DFT results

Fe3CoB4 (space group Amm2) by DFT-PBEsol => lattice constant a 6.010 Å, lattice constant b 2.809 Å, lattice constant c 7.287 Å
FeSb2 (iron diantimonide), thin film exposing the (001) face, ~8 Å thick, outermost Fe replaced by Ni by DFT (r2SCAN) => theoretical band gap 0.00 eV
Li2CS2O (space group Cc) by DFT (r2SCAN) (remark: doubtful: it includes the strain energy of another functional's geometry) => energy of mixing from Li2CO3 and Li2CS3 in the C2/c structure 45.02 meV/atom
In2NAs (space group Pmn21), (100) surface, 5.8 Å film by PBE+D3(BJ) => electron affinity 4.48 eV
AlPS3, 2D form by vdW-DF2 => work function 5.26 eV
WSSe (space group P-3m1) by PBE0@PBE => theoretical smallest direct gap 2.867 eV [experiment: WSSe (alloy, P63/mmc): optical gap = 1.77 eV (1 layer, micro-photoluminescence peak)]
Hg2SeTe (space group R3m), (11-20) face, 11.2 Å thick by DFT-PBEsol => theoretical band gap 0.30 eV
InGaNAs (space group P3m1) by DFT-PBEsol => volume 18.7 Å³ per atom
Ni2AlAs (space group Pmc21) by DFT-PBE => lattice constant a 3.598 Å, lattice constant b 5.691 Å, lattice constant c 5.321 Å, density 6.684 g/cm³, mean distance to the nearest neighbour 2.368 Å, shortest distance between two atoms 2.328 Å
titanium dioxide-II (space group Pbcn), (010) face, 8.2 Å thick by DFT-PBE => theoretical smallest direct gap 2.630 eV [experiment: bulk TiO2 (anatase, I41/amd): smallest direct gap = 3.5 eV]
InAlN2 (space group Pmc21) by DFT (LDA) => density 5.648 g/cm³, mean distance to the nearest neighbour 1.945 Å, lattice constant a 3.271 Å, lattice constant b 5.716 Å, lattice constant c 5.339 Å, mean distance from Al to its 4 nearest neighbours 1.897 Å
CoPtNi, thin film exposing the (001) face, approximately 13 Å in thickness, {0001}-oriented with respect to the parent hexagonal axes by PW91 => net magnetic moment 0.98 μB per atom
HfZrGe2O8 (space group I-4) by DFT (r2SCAN) => mean electron effective mass 0.93 electron masses
WNbTe4, 2D form by DFT (r2SCAN) => density of states within about 0.4 eV of the Fermi level 0.521 states/eV per atom
Ti7PtSi8 (space group Pm) by DFT-PBEsol => density of states within about 0.4 eV of the Fermi level 0.568 states/eV per atom
InAlAsSb (space group P3m1), (11-20) face, 4.3 Å thick by DFT (LDA) => ionization potential 5.49 eV
Si2CGe (space group P3m1), (11-20) face, 8.7 Å thick by DFT-PBE => density of states within about 0.2 eV of the Fermi level 0.172 states/eV per atom
CrB-type molybdenum monoboride, (001) face, 9.2 Å thick by DFT-PBEsol => surface energy 3.83 J/m²
GeBiSbTe4 (space group P21/m), 2D form, 1L by rev-vdW-DF2 => mean distance to the nearest neighbour 2.983 Å, height between the outermost atoms 11.01 Å, lattice constant a 4.299 Å, lattice constant b 7.459 Å
NaLi7O4 (space group P-43m) by DFT-PBE => volume 9.1 Å³ per atom
Th2Cu (space group I4/mcm), (101) face, 8.9 Å thick by DFT-PBEsol => density of states within about 0.2 eV of the Fermi level 1.359 states/eV per atom
CsICl2 (cesium dichloroiodide) (space group R-3m) by DFT (LDA) => formation energy -1.44 eV per atom [experiment: formation enthalpy = -511 kJ/mol (powder, reaction calorimetry with aqueous silver nitrate)]
rocksalt titanium carbide (space group Fm-3m), (001) face, 4.3 Å thick by DFT-PBE => work function 3.84 eV [experiment: work function = 3.8 eV ((001) face, experiment quoted from Oshima et al.)]
Hf4CN (space group Cmmm) by DFT-PBEsol => elastic Debye temperature 378.0 K